Task: estimate the PBEsol result for tetragonal MgCd₂S₂Se in I4̄m2 ((001) biaxial strain, ε = +2.4%).
Answer: atomic volume 25 Å³/atom

Experimentally, unstrained NbCo2Al (Fm-3m) has an ordered moment of 0.67 μB (for Co).
Q: What does HSE06 give for Heusler NbCo₂Al in Fm3̄m ((001) biaxial strain, ε = +0.8%)?
A: The N(E) within ~0.2 eV of EF is 0.264 states/eV per atom, the spin polarization near EF is -8.12 %, the max. atomic spin moment ms is 1.465 μB, the strain energy is 1.513 meV per atom and the mean in-plane stress σ∥ (positive = tensile) is 2.237 GPa.

Task: estimate the HSE06 result for 4H-SiC (+4.5% shear deformation between [0001] and [11̄00]).
Answer: mean nearest-neighbor separation 1.870 Å, shortest C–neighbor distance in the first coordination shell 1.868 Å and maximum first-shell C–neighbour separation r_max 1.901 Å

Task: estimate the PBEsol result for cubic Mg₂ScAg in F4̄3m.
Answer: atomic volume 20 Å³/atom

Q: What does HSE06 give for orthorhombic CN in Pnnm ((010) biaxial strain, ε = +1.6%)?
A: The calculated minimum direct band gap is 5.637 eV.

Q: What does r2SCAN give for Pd4Cu in I4/mmm (remark: doubtful)?
A: The N(E) within ~0.2 eV of EF is 1.628 states/eV per atom.

Task: estimate the MACE-MPA-0 (machine-learned potential) result for hexagonal W₂Nb₃C₅ in P6̄m2.
Answer: lowest q = 0 optical phonon frequency ν_opt (minus sign if imaginary) 63.53 cm⁻¹

Task: estimate the PBEsol result for monoclinic As₂O₂S in C2/c.
Answer: volumetric mass density 3.747 g cm⁻³, mean nearest-neighbor separation 1.914 Å, length of lattice vector a 8.336 Å, lattice parameter b 8.349 Å, cell parameter along the c axis 6.780 Å and conventional unit cell angle β 126.5 deg

Q: What does PBEsol give for orthorhombic ordered ZnS₀.₇₅Se₀.₂₅ in Pmm2?
A: The calculated band gap is 1.7 eV.

Q: What does HSE06 give for Gd4P3Sb in Cmmm?
A: The atomic volume is 25 Å³/atom.

As measured, CaBi2 (Cmcm) has a = 4.696, b = 17.081, c = 4.611 Å (orthorhombic ZrSi2 type, 300 K, powder XRD, on the paper's own axes).
Task: estimate the PBEsol result for orthorhombic CaBi₂ in Cmcm.
Answer: volumetric mass density 8.500 g cm⁻³, mean nearest-neighbor separation 3.251 Å, length of lattice vector a 4.715 Å, lattice parameter b 16.84 Å, cell parameter along the c axis 4.507 Å and first-shell ⟨d⟩ at the Bi site 3.317 Å

Q: What does Stillinger-Weber (force field) give for HgZn3Te3S in Cm?
A: The atomic volume is 27 Å³/atom.

Task: estimate the DD-r2SCANH result for InSe2 in C2/m.
Answer: calculated band gap 1.0 eV

Q: What does PBEsol give for cubic ordered V₃Ge₀.₅Sn₀.₅ in Pm3̄?
A: The bulk elastic modulus is 187 GPa.

Task: estimate the r2SCAN result for cubic PdZn₇ in Fm3̄m.
Answer: electron-phonon coupling strength λ 0.323 and electronic mean free path at T = 300 K 18.65 nm

Q: What does PBEsol give for monoclinic Au₄AgIn in C2/m?
A: The N(E) within ~0.2 eV of EF is 0.318 states/eV per atom, the G_VRH is 19.57 GPa, the modulus of elasticity (Hill average) is 56.16 GPa, the Poisson's ratio from the Hill-averaged bulk and shear moduli is 0.434, the longitudinal sound velocity vl (polycrystalline) is 3.255 km s⁻¹ and the vt (polycrystal) is 1.108 km s⁻¹.

Task: estimate the PBEsol result for orthorhombic Zr₂CdN in Cmcm.
Answer: N(E) within ~0.2 eV of EF 0.535 states/eV per atom

Task: estimate the MACE-MPA-0 (machine-learned potential) result for monoclinic CsKCdO₂ in C2/m.
Answer: E_f -1.2 eV per atom

Q: What does PBEsol give for In4GaAs3Sb2 in R3m (at 1.5 GPa) (remark: without LO-TO splitting)?
A: The maximum zone-center phonon frequency (no LO-TO splitting) is 223 cm⁻¹.

Task: estimate the r2SCAN result for tetragonal TiNbMoZn in P4mm.
Answer: basal-plane ρe-ph at 300 K 40.00 micro-ohm cm, phonon contribution to the c-axis resistivity at 300 K 46.91 micro-ohm cm, electron-phonon coupling strength λ 0.643 and electronic mean free path at T = 300 K 3.271 nm

Task: estimate the HSE06 result for SrZrN2 in R-3m (+3.6% biaxial strain in the (0001) plane, other dimensions held).
Answer: calculated minimum direct band gap 1.768 eV, strain energy 45.17 meV per atom and mean in-plane stress σ∥ (positive = tensile) 13.07 GPa

Task: estimate the PET-OMAD-S (machine-learned potential) result for orthorhombic ScW₂B₄ in Immm.
Answer: G_VRH 181.7 GPa, modulus of elasticity (Hill average) 441.9 GPa, Poisson's ratio from the Hill-averaged bulk and shear moduli 0.216, longitudinal sound velocity vl (polycrystalline) 6.765 km s⁻¹, vt (polycrystal) 4.070 km s⁻¹ and Debye temperature (elastic) 624.9 K

Q: What does SevenNet-l3i5 (machine-learned potential) give for trigonal ordered Ga₀.₂₅Al₀.₇₅As in P3̄m1 (remark: without LO-TO splitting)?
A: The maximum zone-center phonon frequency (no LO-TO splitting) is 266 cm⁻¹.

Q: What does PBEsol give for NbV4Ge in Cmmm?
A: The atomic volume is 14 Å³/atom.